DFT results

formula  space group  case  functional  remark  result  experiment
zinc silicon nitride  P3m1  (0001) in-plane biaxial strain of +1.5%, no out-of-plane cell relaxation  GGA-PBE  -  calculated smallest direct gap 0.613 eV  -
Pb₄SSe₂Te  C2/m  -  GGA-PBE  doubtful  mean electron mass 0.12 electron masses  -
B5AlN6  R3  -  PET-OMAD-S (machine-learned potential)  -  volume 6.6 Å³ per atom  -
scandium indium aluminum nitride (Sc₃InAlN₅)  Cm  -  GGA-PBEsol  -  mean distance from the In site to its 6 nearest neighbours 2.292 Å  -
hcp rhodium  -  pressure: 4.5 GPa  SCAN  -  calculated band gap 0.00 eV  Rh (Fm-3m) at ambient pressure: band gap 0 eV (a metal, no gap)
ceria (CeO₂)  -  -0.5% (001) biaxial strain  GGA-PBEsol  -  calculated band gap 1.97 eV  unstrained CeO2 (cubic, Fm-3m): band gap 3.2 eV
Nb₂HfCN₂  P3m1  sheared by +6.75% between the [11̄00] and [0001] axes  r²SCAN  -  density of states within about 0.2 eV of the Fermi level 0.387 states/eV per atom; energy relative to the unstrained cell 34.05 meV/atom; shear stress 14.44 GPa  -
TiSi₂O₆  C2  -0.75% (001) biaxial strain  LDA  -  volume 13.0 Å³ per atom  -
magnesium cadmium calcium selenide (Mg₂CdCaSe₄)  Cm  +3% (001) biaxial strain  SevenNet-l3i5 (machine-learned potential)  -  energy relative to the unstrained cell 8.402 meV/atom; mean in-plane stress, positive in tension 1.484 GPa  -
lanthanum palladium germanide (LaPd₂Ge₂)  I4/mmm  -  GGA-PBE  doubtful: it includes the strain energy of another functional's geometry  energy of formation -0.83 eV per atom  -
PtPdSi4  R-3m  -  PET-OMat-S (machine-learned potential)  -  lowest optical phonon at the zone centre (negative if imaginary) 44.04 cm⁻¹  -
Ti₂TaAl₃ intermetallic  Pmmm  +2% (100) biaxial strain  GGA-PBEsol  -  density of states within about 0.2 eV of the Fermi level 0.683 states/eV per atom; energy relative to the unstrained cell 10.51 meV/atom; mean in-plane stress, positive in tension 5.332 GPa  -
SiO2  C2221  -2% biaxial strain in the (001) plane  non-SCC DFTB (tight binding)  -  volume 13.4 Å³ per atom  unstrained SiO2 (C2221): volume 15.08 Å³/atom (diffraction)
Al₄SbAs₃  P4̄3m  -  PET-OMAD-S+D3(BJ) (machine-learned potential)  -  shear modulus (Hill average) 33.98 GPa; Young's modulus (Hill average) 87.15 GPa; elastic constant C11 96.34 GPa; elastic constant C12 51.98 GPa; elastic constant C44 45.23 GPa  -
tantalum pentoxide  Cmmm  uniaxial strain ∥ [010]: +2%  HSE06@PBE  -  calculated band gap 4.01 eV  Ta2O5 (phase not stated): band gap 4.0 eV (n-type)
tin  Pm3̄m  -  GGA-PBE  -  bulk modulus 47 GPa  Sn (I41/amd): bulk modulus 58 GPa (polycrystal, 293 K)
pyrochlore lanthanum hafnate  Fd3̄m  -  LDA  doubtful  hole mass (harmonic mean over directions) 0.736 m_e  -
potassium sodium lithium antimonide (KNa₄LiSb₂)  R3̄m  -  r²SCAN  -  hole mass (harmonic mean over directions) 0.483 m_e  -
hafnium zirconium titanium silicide (HfZrTi₂Si₄)  Pm  -  SevenNet-l3i5 (machine-learned potential)  -  lowest optical phonon at the zone centre (negative if imaginary) 117.1 cm⁻¹  -
Sn₄C₃Ge  P3m1  -  rev-vdW-DF2  -  density 6.382 g/cm³; mean distance to the nearest neighbour 2.262 Å; lattice constant a 3.703 Å; lattice constant c 12.78 Å; mean distance from the Sn site to its first shell of neighbours 2.238 Å  -
vanadium tin sulfide (VSnS₄)  P3̄m1  in the VSnSe₄ lattice  PBE+D3(BJ)  -  net moment 0.18 μB per atom  -
IrCo  R-3m  -2.25% biaxial strain in the (0001) plane, other dimensions held  PW91  not the ground state  net moment 0.65 μB per atom  -
Au₂Ba₂CS  P6̄m2  -  r²SCAN  -  density 8.262 g/cm³; mean distance to the nearest neighbour 2.714 Å; lattice constant a 4.309 Å; lattice constant c 8.907 Å; mean distance from the Au site to its 3 nearest neighbours 2.488 Å  -
fcc potassium  -  -  r2SCAN+rVV10  -  volume 74.8 Å³ per atom  K (Im-3m): volume 72.23 Å³/atom (78 K, diffraction)
hafnium molybdenum nitride (HfMoN₂)  P3̄m1  -0.8% (112̄0) biaxial strain  GGA-PBEsol  -  density of states within about 0.2 eV of the Fermi level 0.292 states/eV per atom; mean Fermi velocity 3.771 10⁵ m/s  -
yttrium indium nitride (YInN₂)  P4/nmm  +0.75% (001) biaxial strain  MACE-MPA-0+D3(BJ) (machine-learned potential)  -  volume 13.9 Å³ per atom  -
As₅SbSe₄Te₅  Cm  -  MACE-MPA-0 (machine-learned potential)  -  energy of formation -0.07 eV per atom  -
rutile TiO2  P42/mnm  +0.5% biaxial strain in the (001) plane  AM05  -  energy relative to the unstrained cell 0.435 meV/atom; mean in-plane stress, positive in tension 1.750 GPa  -
SnPt3S2Se6  -  sheet  GGA-PBEsol  -  electron affinity 4.62 eV  -
IrCo₂Ga₃ intermetallic  P4/mmm  pressure: 9 GPa  vdW-DF-C09  -  net moment 0.07 μB per atom  -
FeV2NbO8  C2/m  -  GGA-PBE  not the ground state; doubtful  density of states within about 0.4 eV of the Fermi level 0.607 states/eV per atom; spin polarisation near the Fermi level 8.45 %  -
Ge2Si3C3Sn2  R3m  -  LDA  -  volume 16.0 Å³ per atom  -